TaMo₅N₆ (space group C2/m) (under uniaxial strain of -1.2% in the [010] direction) was studied in GGA-PBEsol, where its mean density of states in a window of roughly ±0.4 eV centred on E_F equals 0.429 states/eV per atom, its elastic strain energy equals 2.217 meV per atom and its uniaxial stress (tension positive) equals -5.930 GPa.
Within rigid-ion Morse (force field), ordered Si₀.₅Ge₀.₅O₂ (space group I4₁md) (under uniaxial strain of -2% in the [001] direction) (remark: without LO-TO splitting) is found to have an ω_max(Γ) of 1028 1/cm.
PtNi₃GeSi₃ (space group Pm) (under uniaxial strain of +1.5% in the [001] direction) was studied in r²SCAN, where its computed E_gap equals 0.00 eV.
Within GGA-PBEsol, Ag₃AsSe₃ (space group R3c) (+2.25% (0001) biaxial strain) is found to have a mean atomic volume of 22.4 Å³ per atom. When unstrained Ag3AsSe3 (R3c) is measured, the volume is 23.06 Å³/atom (diffraction).
RhNiAl₂ (space group P4/mmm) was studied in MACE-MPA-0 (machine-learned potential), where its C44 equals 107.9 GPa, its Poisson's ratio (Voigt–Reuss–Hill average) equals 0.295, its polycrystalline P-wave velocity equals 6.526 km s⁻¹, its polycrystalline shear wave velocity equals 3.521 km s⁻¹ and its elastic-constant Debye temperature T_D equals 500.2 K.
CrPO₅ (space group P4/n) was studied in r²SCAN (remark: doubtful), where its orientationally averaged effective hole mass (harmonic average) equals 5.231 m_0.
Y2ScInN4 (space group I-4m2) (+1.5% biaxial strain in the (001) plane) was studied in MACE-MPA-0 (machine-learned potential), where its elastic strain energy equals 5.823 meV per atom and its avg. in-plane stress (+ = tension) equals 4.396 GPa.
Within MACE-MPA-0 (machine-learned potential), CuCl (space group I41/amd) is found to have a lowest Γ-point phonon frequency excluding acoustic modes (imaginary reported as negative) of -64.69 1/cm.